PBE run on intermetallic CuRu₃ [Pm3̄m] finished: DOS near EF (about ±0.2 eV) = 1.397 states/eV per atom, avg. Fermi velocity vF = 3.311 10⁵ m/s, spin polarisation near the Fermi level = 9.39 %, maximum spin magnetic moment on a single atom = 0.472 μ_B
rev-vdW-DF2 run on WMoSe4 [P-6m2], V substituting for W, 1 in 4 (remark: doubtful: the moment doesn't fit the electron count, so bands are partly filled on this k-mesh) finished: cell spin magnetic moment = 0.629 μ_B, maximum spin magnetic moment on a single atom = 0.274 μ_B
optB88-vdW run on 2H-molybdenum diselenide, neutral Se vacancy (VSe), 24-atom simulation cell, Mo-rich chemical potentials (remark: doubtful: it includes the strain energy of another functional's geometry) finished: E_form = 1.73 eV
r2SCAN run on intermetallic Ti₂Cu [I4/mmm] finished: formation enthalpy = -0.12 eV/atom [experiment: formation enthalpy -24.6 kJ/mol, or -0.08499 eV/atom (calorimetry)]
PBEsol run on GaAl₅P₂Sb₄ [Cm] finished: lattice parameter a = 15.48 angstrom, length of lattice vector b = 4.179 angstrom, lattice parameter c = 10.02 angstrom
PBE run on silver indium telluride (AgInTe₂) [R3m], neutral Te vacancy (VTe) (next to 3 Ag and 1 In), pure-element reservoirs, 28-atom supercell finished: E_form = 0.86 eV
PBE run on Ga2CO [P3m1], (11-20) surface, 10.0 Å film (remark: doubtful) finished: DOS near EF (about ±0.2 eV) = 0.093 states/eV per atom
PBE+D3(BJ) run on ordered Mg₀.₅Cd₀.₂₅Zn₀.₂₅S [R3̄m], Cl at the S position (ClS) (next to 3 Cd and 3 Mg), with 25% chlorine (remark: doubtful) finished: cell spin magnetic moment = 0.250 μ_B, maximum spin magnetic moment on a single atom = 0.054 μ_B
LDA run on rocksalt aluminum nitride, (001) facet, thickness t = 16.2 Å finished: computed Eg = 3.50 eV [experiment: bulk AlN (2H, P63mc): band gap 6.2 eV (direct)]
PBEsol run on AlGaS₂Te [Imm2], I at the Te position (ITe) (next to 2 Ga), substituted fraction x = 1/6 finished: cell spin magnetic moment = 0.926 μ_B, maximum spin magnetic moment on a single atom = 0.106 μ_B
r2SCAN run on intermetallic Ni₄AgCuSn₂ [R3̄m], Co at the Ni position (CoNi) (next to 1 Ag, 3 Cu, 6 Ni and 4 Sn), 25% cobalt-substituted, +1.6% equibiaxial strain in (0001) ∥ cubic {111} finished: DOS near EF (about ±0.4 eV) = 0.500 states/eV per atom, spin polarisation near the Fermi level = -14.94 %, cell spin magnetic moment = 2.014 μ_B, maximum spin magnetic moment on a single atom = 1.693 μ_B
HSE06 run on ordered Mg₀.₅Zn₀.₅O [P4/mmm], (110) facet, thickness t = 8.6 Å finished: computed smallest valence-to-conduction band gap at the same k-point = 4.046 eV [experiment: Mg0.5Zn0.5O (alloy, P63mc): band gap 4.5 eV (film)]
PBE+D3(BJ) run on ordered In₀.₅Ga₀.₅Se [R3m], two-dimensional crystal, 3L finished: cleavage energy Ecl = 0.31 J m⁻²
PET-OMat-S (machine-learned potential) run on WMoS2Te2 [Pm], sheet, 1 layer (remark: doubtful: it includes the strain energy of another functional's geometry) finished: formation enthalpy = -0.41 eV/atom
r2SCAN run on Sn2Si [Imma] finished: DOS near EF (about ±0.4 eV) = 0.095 states/eV per atom
MACE-MPA-0 (machine-learned potential) run on C14 HfCr₂ finished: formation enthalpy = -0.09 eV/atom
r2SCAN run on TiNbCN [P6̄m2], neutral Nb vacancy (VNb) (next to 5 C), 36-atom host supercell finished: DOS near EF (about ±0.4 eV) = 0.386 states/eV per atom
HSE06@PBE run on wurtzite boron nitride, (112̄0) facet, thickness t = 6.4 Å finished: electron affinity χ = 2.30 eV [experiment: BN (cubic, F-43m): electron affinity -0.3 eV]
PBEsol run on ordered FeSe₀.₅Te₀.₅ [P6̄m2], (112̄0) facet, thickness t = 5.8 Å finished: magnetic moment = 0.82 μ_B/atom
LDA run on TiSSe [P3m1], two-dimensional crystal, 4L (remark: doubtful) finished: workfunction = 5.65 eV
PET-OMat-S+D3(BJ) (machine-learned potential) run on zinc titanium antimonide ZnTiSb₂ [R3m], two-dimensional crystal, 4L finished: cleavage energy Ecl = 0.64 J m⁻²
PBEsol run on orthorhombic PtSi [Pnma], Pd substituting for Pt, under -2% of biaxial strain in the (001) plane, 12.5% Pd finished: DOS near EF (about ±0.4 eV) = 0.250 states/eV per atom
PBEsol run on 4H-germanium carbide [P6₃mc], Al at the Ge position (AlGe) (site 2 of 2), (0001)-oriented, in-plane biaxial strain of -2%, 1 of 16 sites doped (remark: doubtful) finished: cell spin magnetic moment = 0.100 μ_B, maximum spin magnetic moment on a single atom = 0.008 μ_B
r2SCAN run on monoclinic Ba₂BiTaO₆, (010) facet, thickness t = 12.2 Å finished: mean nearest-neighbour distance = 2.128 angstrom, slab thickness d between the centres of the outermost atoms = 11.34 angstrom, shortest nearest-neighbor distance = 1.850 angstrom
HSE06@PBE run on ordered Sn₀.₅Ge₀.₅Se₀.₂₅Te₀.₇₅ [Cm], (010) facet, thickness t = 4.3 Å finished: computed smallest valence-to-conduction band gap at the same k-point = 1.284 eV
PBE+D3(BJ) run on platinum nickel telluride PtNiTe₂ [R3m] finished: DOS near EF (about ±0.4 eV) = 0.510 states/eV per atom
PBEsol run on HAlO2, sheet finished: computed largest gap near EF = 4.333 eV, computed E_LUMO − E_HOMO = 4.333 eV
PBE run on diniobium carbide (Nb₂C) [P3̄m1], Ta at the Nb position (TaNb), substituted fraction x = 1/18 finished: DOS near EF (about ±0.4 eV) = 0.488 states/eV per atom
HSEsol run on wurtzite indium arsenide [P6₃mc], (112̄0) facet, thickness t = 6.4 Å finished: IP = 5.68 eV [experiment: InAs (F-43m): ionisation energy 5.31 eV (photothreshold)]
PET-OMat-S (machine-learned potential) run on germanium telluride (GeTe) [Pnma] finished: formation enthalpy = -0.09 eV/atom [experiment: GeTe (R3m): formation enthalpy -32.64 kJ/mol (298 K)]
MACE-MPA-0 (machine-learned potential) run on ordered Hf₀.₅Ti₀.₅Si₂ [Amm2], neutral Ti vacancy (VTi), pure-element reservoirs, 30-atom supercell finished: E_form = 3.29 eV
LDA run on hafnium zirconium nitride HfZr₂N₃ [P6̄m2], W at the Hf position (WHf), with 16.7% tungsten finished: DOS near EF (about ±0.4 eV) = 0.278 states/eV per atom